{"formula": "SrLaTi2O6", "sg": "#121", "case": "neutral La_Ti, pure-element reservoirs, 40-atom supercell", "xc": "r2SCAN", "remark": "doubtful: the cell, or its vacuum, may be too small for this result", "formation energy [eV]": 2.97}
{"formula": "Y4SiSeS2", "sg": "P2/m", "xc": "r2SCAN", "lattice constant a [Å]": 6.923, "lattice constant b [Å]": 4.015, "lattice constant c [Å]": 7.003}
{"formula": "Ti4Rh5Al(101)", "sg": "#123", "case": "t_film = 5.7 Å", "xc": "PBEsol", "work function [eV]": 4.13}
{"formula": "AlBP2", "sg": "#31", "case": "neutral V_Al, pure-element reservoirs, 32-atom supercell", "xc": "PBEsol", "formation energy [eV]": 2.41}
{"formula": "LiSrCuF6", "sg": "#149", "case": "neutral V_F, 27 atoms/cell", "xc": "TM", "net spin moment of the cell [μB]": 5.001, "largest spin moment on one atom [μB]": 1.145}
{"formula": "Cs2NaMnH6(11-20)", "sg": "#164", "case": "t_film = 9.3 Å", "xc": "r2SCAN", "largest spin moment on one atom [μB]": 1.730}
{"formula": "CdHgSe2", "sg": "#156", "case": "neutral Cd_Hg (site 2 of 3), pure-element reservoirs, 36-atom supercell", "xc": "HSE06", "remark": "doubtful: it includes the strain energy of another functional's geometry", "formation energy [eV]": -0.91}
{"formula": "Ti3NbNi4", "sg": "I4mm", "xc": "PET-OMat-S (machine-learned potential)", "shear modulus (Hill average) [GPa]": 59.03, "Young's modulus (Hill average) [GPa]": 157.3, "highest zone-centre vibration of the computed cell [cm⁻¹]": 272.4, "energy of mixing from TiNi and NbNi in the P4/nmm structure [meV/atom]": -19.03, "Poisson's ratio (Hill average)": 0.332, "longitudinal speed of sound in a polycrystal [km/s]": 5.759}
{"formula": "NbRuCu4", "sg": "#216", "xc": "HSE06", "Poisson's ratio (Hill average)": 0.390}
{"formula": "TiCrAs(10-10)", "sg": "#189", "case": "t_film = 17.0 Å", "xc": "PBEsol", "density of states within about 0.2 eV of the Fermi level [states/eV per atom]": 0.659, "spin polarisation near the Fermi level [%]": -18.49, "largest spin moment on one atom [μB]": 2.165}
{"formula": "rock-salt CaO", "sg": "Fm-3m", "xc": "r2SCAN", "bulk modulus [GPa]": 117, "expt.": "bulk modulus = 111.2 GPa (powder)"}
{"formula": "B20 manganese silicide(001)", "case": "t_film = 6.7 Å", "xc": "r2SCAN", "density of states within about 0.2 eV of the Fermi level [states/eV per atom]": 0.545, "spin polarisation near the Fermi level [%]": -1.39, "largest spin moment on one atom [μB]": 3.223}